crystal & space group & system & method & remark & result & experimental value \\
\hline
rhombohedral ReRu(10-10) slab & R-3m, no. 166 & thickness t = 6.3 Å & LDA (VWN) & - & DOS within ~0.2 eV of E$_F$ 1.011 states/eV per atom & - \\
monoclinic ZrSn$_2$S$_6$ & C2/m, no. 12 & atomically thin sheet, 2-layer & r2SCAN+D3(BJ) & - & ionization potential 6.94 eV & - \\
rhombohedral LiAsF$_6$ & R-3, no. 148 & antimony replacing arsenic, 1 of 4 replaced & DFT (PBEsol) & - & substitution energy E$_{sub}$ -1.16 eV & - \\
orthorhombic MgHf$_2$O$_5$(001) slab & Cmcm, no. 63 & thickness t = 15.5 Å & r2SCAN meta-GGA & - & avg. NN distance r$_{NN}$ 1.972 Å; film thickness (nucleus to nucleus) 14.49 Å; shortest interatomic contact 1.832 Å & - \\
GeSi4C & P3m1 & P substituting for Ge, 1 in 4 & DFT (PBEsol) & - & substitution energy E$_{sub}$ 0.99 eV & - \\
tetragonal Li$_3$PSe$_4$ & I-42m, no. 121 & - & r2SCAN meta-GGA & - & highest Γ-point phonon frequency of the simulation cell 433.4 cm⁻¹ & - \\
Si4Ge3Sn & P3m1 & neutral Ge-on-Si antisite (next to 4 Ge), 32-atom cell, from the pure elements & DFT (PBEsol) & - & E$_f$ -0.07 eV & - \\
monoclinic ZrSe$_3$ & P2$_1$/m, no. 11 & atomically thin sheet, 2-layer & PBE+D3(BJ) & - & cleavage energy E$_{cl}$ 0.45 J/m2 & - \\
tetragonal Zr$_3$Ag & P4/mmm, no. 123 & palladium replacing silver, -1% biaxial strain in the (001) plane, 1/8 doping & r2SCAN meta-GGA & doubtful: it includes the strain energy of another functional's geometry & substitution energy E$_{sub}$ -0.93 eV & - \\
wolframite-type InVO4 & P2/c & neutral V-on-In antisite, 24-atom cell & PBEsol+U & - & net μ$_{spin}$ per cell 2 μB; largest single-site spin moment (m$_{max}$) 1.061 μB & - \\
monoclinic KSbS$_2$ & C2/c, no. 15 & - & PET-OMAD-S (machine-learned potential) & - & ΔE$_f$ -0.75 eV/atom & - \\
EuFe2As2 & I4/mmm & - & r2SCAN meta-GGA & - & calculated bandgap energy 0.00 eV & band gap 0 eV (tetragonal ThCr2Si2-type, metallic, no gap) \\
Ga4AlSb5 & R3m & (11-20) surface, 8.7 Å film & DFT (PBE) & - & conduction band minimum below the vacuum level 3.77 eV & - \\
monoclinic Na$_2$CO$_3$ & C2/m, no. 12 & - & r2SCAN+D3(BJ) & - & calculated bandgap energy 4.77 eV & - \\
cubic OsRhAl$_2$ & Fm-3m, no. 225 & - & r2SCAN+SOC & doubtful: it includes the strain energy of another functional's geometry & ΔE$_f$ -0.82 eV/atom & - \\
Al3NPAs & P3m1 & (11-20) surface, 5.5 Å film & HSEsol & - & conduction band minimum below the vacuum level 4.38 eV & - \\